Computed values

| crystal | space group | theory | remark | E_form [eV/atom] | observed |
|---|---|---|---|---|---|
| Ag4GeSiSb4 | Amm2, orthorhombic | PET-OMAD-S (machine-learned potential) | - | 0.27 | - |
| CsHgBr3 | P63/mmc, hexagonal | PBEsol | - | -1.14 | - |
| Zr2SSeTe2 | P3m1, trigonal | rev-vdW-DF2 | - | -1.21 | - |
| Cr3Ga | Pm-3n, cubic | PET-OMat-S (machine-learned potential) | - | 0.02 | formation enthalpy -47.1 kJ/mol, or -0.122 eV per atom (give or take 0.019, by high-temperature direct synthesis calorimetry) |
| MnGa2S4 | I-4 | PW91 | doubtful: it includes the strain energy of another functional's geometry | -0.76 | - |
| Ta3MoS6 | R3, rhombohedral | PBE | doubtful: it includes the strain energy of another functional's geometry | -0.89 | - |
| NaS (disodium disulfide) | P63/mmc, hexagonal | LDA | - | -0.29 | Na2S2 (P-62m): formation enthalpy -94.9 kcal/mol, or -1.03 eV/atom (298 K) |
| Na2Au2TeSe | Amm2, orthorhombic | PET-OMAD-S (machine-learned potential) | doubtful | -0.46 | - |
| Sr2SnZrO6 | I4/m, tetragonal | r²SCAN | doubtful: it includes the strain energy of another functional's geometry | -3.09 | - |
| C3Si5 | P3m1, trigonal | PET-OMAD-S (machine-learned potential) | - | 0.07 | - |
| Mn2CO4 | Fddd | PBE+U | - | -1.85 | - |
| In3AlSbP3 | Pmm2, orthorhombic | PET-MAD-S 1.6 (machine-learned potential) | - | -0.36 | - |
| Ga5BAsSb5 | Pmm2, orthorhombic | PBEsol | - | 0.04 | - |
| TaNb2VO10 | Amm2 | PBE | doubtful: it includes the strain energy of another functional's geometry | -2.54 | - |
| SnZrSe3Te | P21/m, monoclinic | PBE | doubtful: it includes the strain energy of another functional's geometry | -0.74 | - |
| Ge2V2Te5 | P-3m1, trigonal | LDA | doubtful: it includes the strain energy of another functional's geometry | 0.02 | - |
| MnPtP | P-62m | PBE | doubtful | -0.37 | - |
| HfGeO4 (hafnium germanate) | P4/nbm, tetragonal | SevenNet-0 (machine-learned potential) | - | -2.61 | - |
| Fe2MnPt3Ni2 | Pmmm, orthorhombic | PBE | doubtful: it includes the strain energy of another functional's geometry | -0.20 | - |
| Sc3In2N5 | I4/mmm, tetragonal | PET-OMAD-S (machine-learned potential) | - | -1.14 | - |
| CsTlSnF6 | P3m1, trigonal | LDA | doubtful: it relaxed to a cell whose proportions differ from the given one's by over 8% | -2.62 | - |
| WZrS2Se2 | P3m1, trigonal | LDA | doubtful: it includes the strain energy of another functional's geometry | -1.00 | - |
| AuSbSSe | R3m, rhombohedral | MACE-MPA-0 (machine-learned potential) | doubtful: it includes the strain energy of another functional's geometry | 0.13 | - |
| Sn2O3 (ditin trioxide) | P21/c, monoclinic | PBE | - | -1.41 | - |